{"formula": "MgZnO2", "sg": "P3m1", "measured": "Mg0.5Zn0.5O (alloy): band gap 4.5 eV (film, metastable solid solution)", "xc": "HSE06@PBE", "calculated energy gap [eV]": 3.31}
{"formula": "CuInO2", "sg": "P4mm", "xc": "AM05", "remark": "doubtful", "calculated energy gap [eV]": 0.00}
{"formula": "zinc-blende GaN", "sg": "F-43m", "measured": "band gap 3.23 eV (zincblende, direct, modulated photoreflectance)", "xc": "HSEsol", "calculated energy gap [eV]": 2.70}
{"formula": "aluminum nitride (AlN)", "sg": "F-43m", "measured": "band gap 5.4 eV (zincblende, 0 K)", "xc": "rSCAN", "calculated energy gap [eV]": 3.97}
{"formula": "ordered Cd0.75Zn0.25S", "sg": "Cm", "case": "[100] axis strained uniaxially by +1.2%", "xc": "r²SCAN", "calculated energy gap [eV]": 1.70}
{"formula": "ordered Li2Sn0.5Si0.5As2", "sg": "Amm2", "xc": "PBEsol", "calculated energy gap [eV]": 0.00}
{"formula": "GaAlNAs", "sg": "P3m1", "case": "+1.5% uniaxial strain along [0001], other dimensions held", "xc": "AM05", "calculated energy gap [eV]": 0.00}
{"formula": "Al2Ni9Pd", "sg": "P4/mmm", "case": "(001) in-plane biaxial strain of -1%", "xc": "WC", "calculated energy gap [eV]": 0.00}
{"formula": "InAl5N6", "sg": "R3", "xc": "AM05", "calculated energy gap [eV]": 2.94}
{"formula": "LaAlO3", "sg": "P3m1", "measured": "LaAlO3 (perovskite): band gap 5.6 eV (d-state bandgap)", "xc": "GW (G0W0 from PBE)", "calculated energy gap [eV]": 3.52}
{"formula": "Mn2Ge2Se3Te", "sg": "Pm", "case": "-1.6% uniaxial strain along [100]", "xc": "LDA", "calculated energy gap [eV]": 0.00}
{"formula": "ScSb3Te6", "case": "freestanding sheet", "xc": "PBE", "calculated energy gap [eV]": 0.78}
{"formula": "ordered GeS0.75Se0.25", "sg": "R-3m", "xc": "HSE06", "remark": "doubtful: the step to a band edge, which was taken from another method's bands, may not hold here", "calculated energy gap [eV]": 0.00}
{"formula": "bismuth scandate (BiScO3)", "sg": "P4mm", "case": "constrained to the BiFeO3 lattice", "xc": "r²SCAN+rVV10", "calculated energy gap [eV]": 1.69}
{"formula": "ordered MgGe0.5Si0.5O3", "sg": "R3", "xc": "HSE06@PBE", "calculated energy gap [eV]": 6.20}
{"formula": "ordered Zr0.25Ti0.75O2", "sg": "Pm", "xc": "SCAN", "calculated energy gap [eV]": 3.36}
{"formula": "ordered Ga0.75Al0.25As", "sg": "Pmm2", "measured": "Ga0.75Al0.25As (alloy, F-43m): band gap 1.81 eV (film, 300 K, direct, reflectivity)", "xc": "optB86b-vdW", "calculated energy gap [eV]": 0.67}
{"formula": "ordered Ga2.5Al0.5NP2", "sg": "Cm", "case": "[010] axis strained uniaxially by -3%", "xc": "HSE06@PBE", "calculated energy gap [eV]": 0.89}
{"formula": "Ga6PN5", "sg": "P31m", "case": "+1.5% biaxial strain in the (0001) plane", "xc": "HSE06@PBE", "calculated energy gap [eV]": 2.33}
{"formula": "Al3PAs2", "sg": "Cmc2_1", "xc": "HSE06@PBE", "calculated energy gap [eV]": 2.46}
{"formula": "cubic K2SiF6", "sg": "Fm-3m", "case": "-1.6% uniaxial strain along [001]", "measured": "unstrained K2SiF6 (Fm-3m): optical gap 9.6 eV (powder, 7.3 K, exciton peak in synchrotron VUV luminescence excitation spectrum)", "xc": "r²SCAN+D3(BJ)", "calculated energy gap [eV]": 8.16}
{"formula": "AuCuSn2", "sg": "P-6m2", "case": "+1.6% biaxial strain in the (0001) plane", "xc": "RPBE", "calculated energy gap [eV]": 0.00}
{"formula": "ordered Sn0.75Ge0.25O2", "sg": "Pmmm", "case": "(001) in-plane biaxial strain of -1.5%", "xc": "LDA", "calculated energy gap [eV]": 0.76}
{"formula": "Ga3InAl2N3As3", "sg": "P31m", "case": "constrained to the Al2InGa3N3P3 lattice", "xc": "r²SCAN", "calculated energy gap [eV]": 0.00}